Compound	Symmetry	Case	Theory	Remark	Theoretical band gap [eV]	lab value
hexagonal HfRhGe	P$\bar{6}$2m	-	vdW-DF-cx	-	0.00	-
monoclinic Sr$_2$ZrRuO$_6$	C2/m	-	DFT-PBE	-	0.00	-
rhombohedral PbSnSSe	R3m	(11$\bar{2}$0) surface plane, thickness t = 6.3 Å	DFT-PBEsol	-	0.30	-
GaAl3PSb2As	Pm	-	GW (G₀W₀@PBE)	-	0.91	-
rhombohedral SnTe	R$\bar{3}$m	atomically thin sheet, 3 ML	DFT (LDA)	doubtful: the gap is so narrow that the bands may be crossed or inverted	0.05	SnTe (ferroelectric distorted rock salt, 1 unit cell thick, Fm-3m): band gap 1.5 eV (few layers, film, 0.63 nm, (001) face, 4.7 K, scanning tunneling spectroscopy)
orthorhombic AlSb	Cmcm	(110) surface plane, thickness t = 4.2 Å	DFT (LDA)	-	0.00	bulk AlSb (F-43m): band gap 1.6 eV
tetragonal SiO$_2$	I$\bar{4}$	(110) surface plane, thickness t = 18.8 Å	DFT-PBEsol	-	3.70	bulk SiO2 (quartz, P3121): band gap 9.0 eV (approximate)
defect stannite ZnIn$_2$Se$_4$	I$\bar{4}$2m	-	HSE06@PBE	-	1.58	ZnIn2Se4 (I-42m): band gap 1.82 eV (film, 293 K, optical absorption)
Au$_3$Ag$_2$	-	(001)-oriented slab, parent-cubic {110} orientation, thickness of about 7 Å, with replacement of the outermost silver by copper	DFT-PBEsol	-	0.00	-
monoclinic WMo	C2/m	-	vdW-DF-cx	-	0.00	-
CrB$_2$	-	(11$\bar{2}$0)-oriented slab, thickness ≈ 7 Å, Mo substituted for the outermost Cr	DFT (LDA)	-	0.00	-
orthorhombic Hf$_2$ZrTiO$_8$	C222	-	DFT-PBE	-	2.95	-
pyrite FeS2	Pa-3	-	DFT-PBEsol	-	0.38	-
In2Al2As3Sb	Amm2	-	HSE06@PBE	-	0.86	-
VMnAlB2	Amm2	(010) surface, 8.7 Å film	DFT-PBE	doubtful	0.00	-
Y2AlGaO6	R-3	-	GW (G₀W₀@PBE)	-	6.58	-